Calculated properties

compound  space group  system  experiment  theory  result
MgInAlS4  P2/m  -  -  r2SCAN+rVV10  G-modulus 20 GPa; Young's modulus 52 GPa
Sr$_{4}$RuO$_{6}$  R$\bar{3}$c, No. 167  -  -  DFT (r2SCAN)  atomic volume 14.8 A^3/atom
Zr3Tl  Pm-3m  -  Zr3Tl (A15, Pm-3n): band gap = 0 eV (a metal, no gap)  r2SCAN+rVV10  theoretical bandgap 0.00 eV
CuHg$_{2}$GaTe$_{4}$  P$\bar{4}$2m, No. 111  -  -  r2SCAN+rVV10  G-modulus 18 GPa; Young's modulus 49 GPa
cubic BAs  F-43m  carriers: both  -  PBEsol, with HSE06's band energies  ambipolar mobility 1920 cm² V⁻¹ s⁻¹
CaSc$_{2}$Se$_{4}$  P2/m, No. 10  -  -  strained cells' stresses (r2SCAN+rVV10)  P-wave modulus (AMSET input) 99 GPa
Tm(OH)$_{2}$Cl  Pnma, No. 62  -  volume = 11.57 Å³/atom (140 K, diffraction)  r2SCAN+D4  atomic volume 11.3 A^3/atom
Pb2HfO6  Pnnm  -  -  hybrid DFT (HSE06)  theoretical bandgap 1.72 eV
MgAl$_{2}$SiN$_{4}$  P2$_{1}$, No. 4  -  -  DD-r2SCANH  excess of the smallest direct bandgap over the fundamental bandgap at the DD-r2SCANH level 0.07 eV
Sc$_{4}$HfN$_{5}$  I4/m, No. 87  -  -  DFT (PBEsol)  ΔH$_{f}$ -2.11 eV per atom
Hf2RhIr  Cmcm  -  -  r2SCAN, with independent particles  extinction coefficient k of the film at 193 nm 2.49; thin-film refractive index (n) at λ = 193 nm 1.86; layer thickness d (OD = 3, λ = 193 nm) 43 nm
Cu$_{2}$MgO$_{4}$  Fd$\bar{3}$m, No. 227  -  -  DFT (r2SCAN)  mass density 5.01 g/cm³; atomization energy per atom 4.25 eV per atom
B2 ZrCo  Pm$\bar{3}$m, No. 221  -  -  G0W0@r2SCAN  excited-electron lifetime at 2 eV from one-shot GW 5.8 fs; hot-electron inelastic mean free path at 2 eV calculated with G0W0 2.2 nm; hot-electron inelastic mean free path at 5 eV calculated with G0W0 1.0 nm; G0W0 quasiparticle lifetime of holes 2 eV below the Fermi level 8.3 fs; hole IMFP at 2 eV (G0W0) 1.8 nm
Ti$_{3}$GaC$_{2}$ MAX phase  -  -  -  linear response in r2SCAN  λ 0.23
Sr$_{7}$Ge$_{5}$N$_{4}$  P2$_{1}$/m, No. 11  -  -  r2SCAN+rVV10  net spin moment 0.00 μ_B/atom
Mg$_{3}$BiSb$_{5}$  R3m, No. 160  -  -  r2SCAN+rVV10  mass density 5.28 g/cm³; formation energy ΔE$_{cp}$ relative to the most competing phases 116 meV/atom; atomization energy per atom 2.60 eV per atom; D(E$_{F}$) 0.18 per eV per atom